Simulation summary

TmNiSi2 in Cmcm, (131) surface, ending in Ni over Si; r²SCAN; work function: 4.15 eV
La5Au2 in C2/c, (001) surface, ending in La over Au; r²SCAN; work function: 2.95 eV
RhZr₂ in I4/mcm, (1 1 0) face, top layer Zr, then 2 Rh; r²SCAN; work function: 3.50 eV
dihafnium nitride in Pnnm, (0 1 0) face, top layer Hf, then N; r²SCAN; work function: 3.75 eV
orthorhombic IrSrO₃, (1 0 0) face, top layer a half-occupied layer of Ir₂O₂, then Sr, 2 O, 2 O, Sr and Ir₂O₂; r²SCAN; work function: 3.86 eV [observed: IrSrO3 (orthorhombic perovskite, Pnma): work function 5.3 eV (film, XPS secondary electron cut-off)]
La₆As₅Te in C2/m, (0 1 0) face, top layer La₂AsTe, then 2 As; r2SCAN+rVV10; work function: 3.01 eV
1T-VS2 in P-3m1, (10-12) surface, ending in S over V; r2SCAN+rVV10; work function: 6.04 eV
Al₃FeSi₂ in Pbcn, (1 1 0) face, top layer Al₂Si₂, then Al; r²SCAN; work function: 4.61 eV
NiLa₄Si₃ in Pmm2, (0 1 1) face, top layer 2 La, then NiSi; r²SCAN; work function: 2.39 eV
ZrCo3B2 in P6/mmm, (10-11) surface, ending in Co over B; r²SCAN; work function: 4.57 eV
Heusler InAu₂Tm in Fm3̄m, (1 1 1) face, top layer Au, then Tm; r²SCAN; work function: 4.32 eV
GaCo₆Mn₅ in Cmmm, (0 1 0) face, top layer MnCo₂Ga, then Mn₂Co₂; r²SCAN; work function: 4.61 eV
Cr₂BiCaO₈ in I4̄m2, (1 0 1) face, top layer Ca, then 2 O; r²SCAN; work function: 3.44 eV
AuScGe in P6₃mc, (0001) face, top layer Sc, then Ge; r²SCAN; work function: 3.29 eV
Y₅LaSb₆ in C2/m, (0 1 0) face, top layer Y₂Sb₂, then Y₂Sb₂; r2SCAN+rVV10; work function: 3.86 eV
Os₄NdB₄ in P4₂/n, (1 1 0) face, top layer a half-occupied layer of Nd, then B; r²SCAN; work function: 3.24 eV